- SnSi3 in P3m1, -2.4% biaxial strain in the (0001) plane: PBEsol cell volume per atom 22.4 Å³/atom
- Ir, +3% biaxial strain in the (001) plane: WC ρλ figure of merit for basal-plane transport 3.597 10⁻¹⁶ Ω m², ρ0 × λ (∥ c) 4.094 10⁻¹⁶ Ω m²
- RuRhAl2 in P4/mmm, 1 + 1 superlattice: r2SCAN ρλ figure of merit for basal-plane transport 10.10 10⁻¹⁶ Ω m², ρ0 × λ (∥ c) 11.84 10⁻¹⁶ Ω m², Poisson's ratio (Voigt–Reuss–Hill average) 0.260, aggregate compressional wave velocity VP 6.882 km s⁻¹, transverse acoustic velocity vT in polycrystalline form 3.920 km s⁻¹, θD from the mean sound velocity 548.7 K
- B2 KCl in Pm-3m: PBEsol Hill-averaged shear modulus GH 11.77 GPa, aggregate Young's modulus Y (VRH) 29.99 GPa, single-crystal elastic constant C11 52.60 GPa, single-crystal elastic constant C12 6.84 GPa, single-crystal elastic constant C44 7.29 GPa [observed: KCl (Fm-3m): shear modulus 9.3 GPa; KCl (cubic, Fm-3m): Young's modulus 25 GPa (polycrystal, 293 K)]
- GaAs, +2.4% uniaxial strain along [110]: PBEsol cell volume per atom 23.0 Å³/atom [observed: unstrained GaAs (F-43m): volume 22.59 Å³/atom (diffraction)]
- Ba in Im-3m, -2.4% uniaxial strain along [111]: LDA cell volume per atom 48.6 Å³/atom [observed: unstrained Ba (Im-3m): volume 63.44 Å³/atom (300 K, diffraction)]
- rocksalt SnAs: PBEsol lattice parameter along the a axis 5.719 Å, calculated density 6.877 g/cm³, mean nearest-neighbour (NN) spacing 2.859 Å, average bond length from As to its 6 closest atoms 2.859 Å [observed: a = 5.72 Å (rock-salt)]
- Cd2SSe in P-4m2, -2.4% biaxial strain in the (001) plane: MACE-MPA-0 (machine-learned potential) cell volume per atom 27.8 Å³/atom
- zincblende GaN: PBEsol conduction-band effective mass 0.16 m_0 [observed: electron mass 0.15 m_e (zincblende)]
- InP, -1.5% biaxial strain in the (001) plane, other dimensions held: Vashishta (force field) energy relative to the unstrained structure 5.925 meV atom⁻¹, average in-plane normal stress (+ tensile, − compressive) -2.604 GPa
- TiN: PBEsol (remark: doubtful) room-temperature resistivity 14.2 μΩ-cm [observed: resistivity 25 μΩ cm (rock-salt)]
- zincblende BP in F-43m, +1% uniaxial strain along [111], other dimensions held: HSE06 calculated electronic band gap 2.02 eV [observed: unstrained BP (adamantine, F-43m): band gap 2.0 eV (300 K)]
- rock-salt CaTe in Fm-3m, at 6 GPa: GW (G₀W₀@PBE) calculated electronic band gap 2.23 eV [observed: CaTe (Fm-3m) at ambient pressure: optical gap 4.1 eV]
- AlP in I-4m2: PBEsol θD from the mean sound velocity 535.9 K, single-crystal elastic constant C11 127.8 GPa, single-crystal elastic constant C12 66.23 GPa, single-crystal elastic constant C44 59.72 GPa [observed: AlP (F-43m): Debye temperature 687 K (300 K)]
- TiAgPt2 in P-6m2: PBEsol (remark: without LO-TO splitting) ω_max(Γ) 303 cm⁻¹
- InN, -2.4% biaxial strain in the (0001) plane, other dimensions held: PBE energy relative to the unstrained structure 17.77 meV atom⁻¹, average in-plane normal stress (+ tensile, − compressive) -7.670 GPa
- ScGaN2 in R-3m, +2% biaxial strain in the (0001) plane: PBEsol calculated electronic band gap 1.40 eV
- Mg2PI in R-3m: PBEsol heat of formation -0.84 eV/atom
- rutile SnO2 in P42/mnm: mBJ orientationally averaged effective hole mass (harmonic average) 1.727 m_0
- LiBC in P63/mmc: PBEsol lattice parameter along the a axis 2.740 Å, cell length c 6.949 Å, calculated density 2.187 g/cm³, mean nearest-neighbour (NN) spacing 1.838 Å, shortest center-to-vertex distance in the Li coordination polyhedron 2.350 Å, maximum first-shell bond length around lithium 2.350 Å [observed: a = 2.75, c = 7.05 Å (hexagonal layered, powder, laboratory X-ray diffraction)]
- NbSiC2 in P3m1: PET-MAD-S 1.6 (machine-learned potential) frequency of the lowest Γ-point optical mode (negative values denote imaginary frequencies) 106.7 cm⁻¹
- Li2AlGaTe4 in I-4: PBEsol calculated density 4.377 g/cm³, mean nearest-neighbour (NN) spacing 2.651 Å, lattice parameter along the a axis 6.331 Å, cell length c 11.76 Å, average bond length from Ga to its 4 closest atoms 2.625 Å, average bond length from Al to its 4 closest atoms 2.623 Å
- Hg2ZnTe3 in I-4m2: PET-OMAD-S (machine-learned potential) Hill-averaged shear modulus GH 14.86 GPa, aggregate Young's modulus Y (VRH) 40.00 GPa, single-crystal elastic constant C11 66.52 GPa, single-crystal elastic constant C12 24.45 GPa, single-crystal elastic constant C13 37.64 GPa, single-crystal elastic constant C33 56.46 GPa
- Ag in Fm-3m, +4.5% shear strain between [001] and [110]: PBEsol DOS near EF (about ±0.2 eV) 0.261 states/eV per atom, average vF 14.13 10⁵ m/s, Drude plasma energy ħω_p averaged over directions 9.191 eV, direction-averaged ρλ 8.376 10⁻¹⁶ Ω m², shear component of the stress tensor 1.856 GPa [observed: unstrained Ag (Fm-3m): plasma energy 9.01 eV (Drude fit by eye to infrared optical constants)]